| formula | symmetry | case | method | calculated VBM–CBM gap [eV] | lab value |
|---|---|---|---|---|---|
| TaNb5N6 | P-6 | - | r²SCAN | 0.0 | - |
| AlAs2In2Sb | No. 44 | +2.4% biaxial strain in (010), no Poisson relaxation | mBJ | 0.6 | - |
| CaIrO3 | No. 63 | (001) biaxial strain, ε = +1% | RPBE | 0.0 | unstrained CaIrO3 (post-perovskite, Cmcm): band gap = 0.34 eV (resistivity) |
| Br2CsISn | No. 123 | under uniaxial strain of +1% in the [110] direction | LDA | 0.3 | unstrained Br2CsISn (alloy, Pm-3m): band gap = 1.65 eV (optical absorption onset) |